HSE06 hybrid DFT gives TiIrRhPt [Pmmm] (+3% uniaxial strain along [100]) a computed bandgap of 0.0 eV. HISS gives Ga₃B₄P₇ [I-4m2] a computed bandgap of 1.5 eV. HSE06 hybrid DFT predicts that ZrAuAl [F-43m] has a computed bandgap of 0.9 eV. HSE06 hybrid DFT predicts that Ti₃Mo₄ [R-3m] has a computed bandgap of 0.0 eV. GLLB-SC gives rhombohedral double perovskite Ba₂BiSbO₆ (-1% biaxial strain in the (0001) plane) a computed bandgap of 3.4 eV. revTPSS predicts that ZrVBr₆ [P-31m] has a computed bandgap of 0.8 eV. TPSS predicts that Cs₂SnCl₂I₂ [I4/mmm] has a computed bandgap of 1.7 eV. When it is measured, the optical gap is 2.62 eV. HSE06+D3(BJ) gives HfPt₄Se₉Te [P3m1] (+2.4% biaxial strain in the (0001) plane) a computed bandgap of 0.0 eV. BEEF-vdW gives In₃GaSb₄ [Pm] a computed bandgap of 0.0 eV. HSE12s predicts that Ag₂ZnGeTe₄ [I-42m] (remark: doubtful) has a computed bandgap of 0.5 eV. DD-RSH-CAM predicts that Mg₂Al₂S₂Se₃ [P-3m1] has a computed bandgap of 2.9 eV. OFR2 predicts that ZnNbF₆ [P312] has a computed bandgap of 0.0 eV.